First-principles data

At the r2SCAN with independent particles and HSE06's gap, where absorption reaches 1 per μm level, Ba2Mg(BO3)2 in R-3m (gap: HSE06, wavelength: 420, thickness: 500) (remark: 0.60 eV above the gap) shows an optical absorption edge taken at α = 1 μm⁻¹ of 7.21 eV.
Experimentally, ZnTe (F-43m) has a band gap of 2.3 eV (300 K). At the DD-RSH-CAM with spin-orbit coupling level, ZnTe in F-43m shows a calculated E_gap of 2.40 eV.
At the HSE level, Sr2W2N5 in C2/m shows a calculated E_gap of 0.88 eV.
According to DD-r2SCANH, Ti₃SiO₈ in P-43m has an Eg^dir − Eg (DD-r2SCANH) of 0.06 eV.
At the r2SCAN+rVV10 level, Zn₆RhLi₁₂ in R-3 shows a magnetization M of 0.00 μB per atom.
According to HSE, Ag₂GeSeS₂ in Cc has a calculated smallest direct gap of 1.55 eV.
According to r²SCAN, Na2ZnGe3 in Cm has a formation energy of -0.14 eV/atom.
According to r2SCAN+rVV10, Zn₄Se₃S in R3m has a calculated E_gap of 1.92 eV.
According to r²SCAN, the (211) surface of YMg4Pd in Pmma has a surface energy of 0.95 J m-2.
At the r²SCAN level, LaMg4Ni in Pmma shows a rigidity modulus of 18 GPa and a modulus of elasticity of 48 GPa.
At the r²SCAN level, AuZr₃S in Cmcm shows a formation energy of -1.02 eV/atom.
As measured, ZnSnP2 (I-42d) has a thermal conductivity of 4.2 W/(m K) (polycrystal, 300 K, flash thermal diffusivity). At the Boltzmann equation in r2SCAN level, chalcopyrite zinc tin phosphide in I-42d shows a proportion of κL due to wave-like phonon tunnelling at room temperature (Boltzmann equation, r2SCAN) of 0.45 %, a ratio of κL in the most conductive direction to that in the least conductive at room temperature (Boltzmann transport, r²SCAN) of 1.02, a minimum over directions of the lattice thermal conductivity κl at room temperature from r2SCAN Boltzmann transport of 37.85 W/mK, an average relative linewidth ⟨Γ/ω⟩ at room temperature from the r2SCAN phonon Boltzmann equation of 0.36 % and a Tr(κL)/3 at room temperature from DFT (r2SCAN) and the Boltzmann transport equation of 38.13 W/mK.
Experiment gives MgS (Fm-3m) a volume of 17.61 Å³/atom (diffraction). According to r2SCAN+rVV10, wurtzite MgS in P63mc has a cell volume per atom of 22.5 A^3/atom.
According to r2SCAN+rVV10, ZrHf₂N₄ in Cmcm has a magnetization M of 0.00 μB per atom.
According to r²SCAN, AgLaBa₂F₈ in I4/mmm has a magnetization M of 0.00 μB per atom.
According to r2SCAN+rVV10, Pd₂Li₂Si in Fddd has a formation energy of -0.60 eV/atom.
At the r²SCAN level, Al₂CS in R-3m shows a formation energy of -0.73 eV/atom.
According to HSE06, of the electrons alone, at long wavelengths, calcite lutetium borate has a birefringence of 0.075 and an index of refraction of 1.761.
According to r²SCAN, AlZr₃O in Cmcm has a line resistivity at 8 nm linewidth and 300 K (square cross-section, r2SCAN with any spin-orbit coupling correction) of 25.0 uOhm cm, an electron momentum relaxation time at room temperature (Drude model) of 9.76 fs, a ρph(77 K) from Ziman's formula (r2SCAN, with any SOC correction) of 4.96 uOhm cm, an unscreened plasma frequency ωp from the r²SCAN functional of 3.61 eV, a temperature coefficient of the phonon-limited resistivity at room temperature (r2SCAN, with any spin-orbit correction) of 0.382 % per K and a resistivity anisotropy ρ_max/ρ_min (r2SCAN, with any spin-orbit correction) of 6.73.
In the lab, Mn2TiO4 (Fd-3m) shows a volume of 11.67 Å³/atom (diffraction). According to r2SCAN+U, spinel manganese orthotitanate in Fd-3m has a cell volume per atom of 11.6 A^3/atom.
At the r²SCAN level, AlCr₃C₂ in P6₃/mmc shows a formation energy of -0.06 eV/atom.
According to r²SCAN, SrAlGe in P-6m2 has a ρ of 4.08 g/cm³, an energy relative to the most stable decomposition products of -2 meV/atom, a crystal binding energy relative to isolated atoms of 3.65 eV/atom and an electronic DOS g(EF) of 0.39 per eV per atom.
According to r²SCAN, the LuLa₂Se₃(10-12) surface in P-3m1 has a work function φ of 2.45 eV.
At the linear response in r2SCAN level, Nd3Rh3Si in C2/m shows an electron-phonon coupling constant λ (r2SCAN) of 0.43.